Calculated properties

rhombohedral ClCr2P (#160), with the lattice vectors of Mg2PCl; rev-vdW-DF2; density of states within about 0.2 eV of the Fermi level: 0.372 states/eV per atom; mean Fermi velocity: 1.665 10⁵ m/s; spin polarisation near the Fermi level: 99.68 %; largest spin moment on one atom: 3.801 μB
HfTa (C2/m); GGA-PBE; density of states within about 0.2 eV of the Fermi level: 1.308 states/eV per atom
tetragonal Co2V2Zr (#139); r²SCAN; density of states within about 0.2 eV of the Fermi level: 0.584 states/eV per atom
CrFeB4 (P-6m2), +2% uniaxial strain along [1-100], other dimensions held; DFT-LDA; density of states within about 0.2 eV of the Fermi level: 0.489 states/eV per atom
TaNb4N5 (P-6m2); revTPSS; density of states within about 0.2 eV of the Fermi level: 0.092 states/eV per atom
orthorhombic PbSi5Sn2 (#35); rSCAN; density of states within about 0.2 eV of the Fermi level: 0.046 states/eV per atom
NbTiV2Si4 (Pmmm), -2% biaxial strain in the (010) plane; GGA-PBEsol; density of states within about 0.2 eV of the Fermi level: 0.602 states/eV per atom; mean in-plane stress, positive in tension: -7.732 GPa
Ag; r2SCAN+rVV10; density of states within about 0.2 eV of the Fermi level: 0.254 states/eV per atom; mean Fermi velocity: 14.76 10⁵ m/s; Drude plasma energy (mean over directions): 9.389 eV; resistivity times mean free path, ρλ (mean over directions): 8.415 10⁻¹⁶ Ω m² [experiment: plasma energy 9.01 eV (from infrared optical properties)]
rhombohedral ordered Si0.5Ge0.25Sn0.25 (#160); GGA-PBEsol; density of states within about 0.2 eV of the Fermi level: 0.071 states/eV per atom
Li3Ag (Fm-3m); GGA-PBEsol; density of states within about 0.2 eV of the Fermi level: 0.374 states/eV per atom; mean Fermi velocity: 7.494 10⁵ m/s; shear modulus (Hill average): 8.24 GPa; Young's modulus (Hill average): 22.55 GPa; elastic constant C11: 30.13 GPa; elastic constant C12: 27.53 GPa
monoclinic Al4Ni3 (#12); GGA-PBE; density of states within about 0.2 eV of the Fermi level: 0.513 states/eV per atom
orthorhombic InSbTe4 (#65); r²SCAN; density of states within about 0.2 eV of the Fermi level: 0.861 states/eV per atom
orthorhombic Ba2GaO6P (#25), with the lattice vectors of Ba2GaVO6; WC (remark: doubtful); density of states within about 0.2 eV of the Fermi level: 0.063 states/eV per atom
tetragonal Pd2Sb2Sr (#139), with the lattice vectors of SrPd2Ge2; r²SCAN; density of states within about 0.2 eV of the Fermi level: 0.308 states/eV per atom
hexagonal Ni3Sb (#194), under biaxial strain of +1.5% in the (0001) plane, other dimensions fixed; WC; density of states within about 0.2 eV of the Fermi level: 0.838 states/eV per atom
tetragonal HfO6RuSr2 (#87), under biaxial strain of +2% in the (001) plane, other dimensions fixed; r²SCAN; density of states within about 0.2 eV of the Fermi level: 0.276 states/eV per atom; spin polarisation near the Fermi level: -100 %; largest spin moment on one atom: 1.484 μB
tetragonal Hf2MoN4Ti (#99), at a pressure of 9 GPa; GGA-PBEsol; density of states within about 0.2 eV of the Fermi level: 0.466 states/eV per atom
rhombohedral CSi2Sn (#160), at a pressure of 4 GPa; DFT-LDA; density of states within about 0.2 eV of the Fermi level: 0.241 states/eV per atom; mean Fermi velocity: 10.61 10⁵ m/s
orthorhombic Ge2Pd2Ru3Si3 (#65); GGA-PBE; density of states within about 0.2 eV of the Fermi level: 0.325 states/eV per atom
fluorite-type Al2Cu; PBEsol+SOC; density of states within about 0.2 eV of the Fermi level: 0.275 states/eV per atom; mean Fermi velocity: 11.48 10⁵ m/s
hexagonal GeInP (#194), with the lattice vectors of InBGe; r2SCAN+SOC; density of states within about 0.2 eV of the Fermi level: 0.395 states/eV per atom
tetragonal Au4BrN (#119), with the lattice vectors of Au4NCl; WC; density of states within about 0.2 eV of the Fermi level: 0.184 states/eV per atom
HfSnSe2Te2, sheet, +1.5% biaxial strain in its plane; GGA-PBE; density of states within about 0.2 eV of the Fermi level: 0.279 states/eV per atom; mean in-plane stress, positive in tension: 0.854 N/m
δ-H2Nb; GGA-PBEsol; density of states within about 0.2 eV of the Fermi level: 0.322 states/eV per atom; mean Fermi velocity: 5.528 10⁵ m/s; shear modulus (Hill average): 83.70 GPa; Young's modulus (Hill average): 219.4 GPa; elastic constant C11: 290.1 GPa; elastic constant C12: 144.5 GPa
NiAs-type NbS; GGA-PBEsol (remark: doubtful: the cell may not be fully relaxed); density of states within about 0.2 eV of the Fermi level: 1.330 states/eV per atom; mean Fermi velocity: 2.699 10⁵ m/s; energy relative to the P-6m2 structure: 369.5 meV/atom
rhombohedral AsBi3Zn6 (#166); r²SCAN; density of states within about 0.2 eV of the Fermi level: 0.281 states/eV per atom
orthorhombic Al2Cu4NbTi (#25); GGA-PBEsol; density of states within about 0.2 eV of the Fermi level: 0.740 states/eV per atom
TaNb2N3 (P-3m1); DFT-LDA; density of states within about 0.2 eV of the Fermi level: 0.458 states/eV per atom
trigonal CSi4Sn (#156), -0.8% biaxial strain parallel to (0001); SCAN; density of states within about 0.2 eV of the Fermi level: 0.188 states/eV per atom
tetragonal Ge2Ru2Y (#139); r²SCAN; density of states within about 0.2 eV of the Fermi level: 0.466 states/eV per atom
Mn4SeTe3 (P-6m2); GGA-PBEsol (remark: not the ground state; doubtful); density of states within about 0.2 eV of the Fermi level: 0.933 states/eV per atom
monoclinic ordered Ta0.6Nb0.4C (#8), uniaxial strain ε = +0.5% along [001]; GGA-PBEsol; density of states within about 0.2 eV of the Fermi level: 0.809 states/eV per atom; energy relative to the unstrained cell: 0.235 meV/atom; uniaxial stress, positive in tension: 1.240 GPa